Calculated properties

[HSE06] Ti2AlSiGe [Imm2], on the lattice of Hf2AlSiGe: calculated electronic band gap = 0.00 eV
[vdW-DF] pyrochlore Sc2Si2O7: cell volume per atom = 9.6 Å³/atom; vs experimental value: Sc2Si2O7 (C2/m): volume = 11.47 Å³/atom (diffraction)
[PBEsol] TaHfVO6 [P42nm]: electronic density of states near the Fermi level (within about 0.4 eV) = 0.374 states/eV per atom, spin polarization P close to the Fermi level = 99.81 %, largest local magnetic moment (spin contribution) = 1.526 μB
[HSE06] In2CuAg [I4/mmm]: calculated electronic band gap = 0.00 eV
[GFN1-xTB (tight binding)] ordered InP0.5As0.25Sb0.25 [P-42m]: cell volume per atom = 28.7 Å³/atom
[PET-OMAD-S (machine-learned potential)] ordered Mg0.5Cd0.5As2 [F222]: cell volume per atom = 24.2 Å³/atom
[r2SCAN] Ti2N2S [P-3m1]: density = 4.262 g cm⁻³, mean nearest-neighbour (NN) spacing = 2.131 Å, a-axis length = 3.384 Å, length of lattice vector c = 6.122 Å, mean Ti-site bond distance (CN = 4) = 2.006 Å
[HISS] ordered CuIn0.5Al0.5S2 [I-42m], uniaxial ε_[001] = -4.5%, ε⊥ = 0: calculated electronic band gap = 2.52 eV
[vdW-DF2] H2Pb2SOI2 [Cm]: frequency of the lowest Γ-point optical mode (negative values denote imaginary frequencies) = 20.31 cm^-1
[LDA] PbCs2ClI3Br2 [Fmm2]: maximum zone-centre phonon frequency ω_max of the modelled cell = 226.4 cm^-1
[WC] ordered Hf0.5Ti0.5Nb4 [Cmmm]: electronic density of states near the Fermi level (within about 0.2 eV) = 1.534 states/eV per atom
[r2SCAN+rVV10] NiPdGe [P4/nmm], uniaxial strain ε = +1% along [001]: electronic density of states near the Fermi level (within about 0.2 eV) = 0.164 states/eV per atom, elastic strain energy = 0.916 meV atom⁻¹, uniaxial normal stress (compression negative) = 2.127 GPa
[PET-OMat-S+D3(BJ) (machine-learned potential)] Ca2SCl2 [P-3m1]: C44 = 10.61 GPa, Poisson's ratio νH in the Hill approximation = 0.255
[HSE06] Ba2LaNbO6 [R-3], +1.6% biaxial strain in the (0001) plane, other dimensions held: calculated electronic band gap = 4.57 eV
[MS-B86bl] LaOF [P4/nmm]: calculated min. direct gap = 2.634 eV
[PBEsol] Mo2IrRu5Al4 [I4/mmm]: cell volume per atom = 13.6 Å³/atom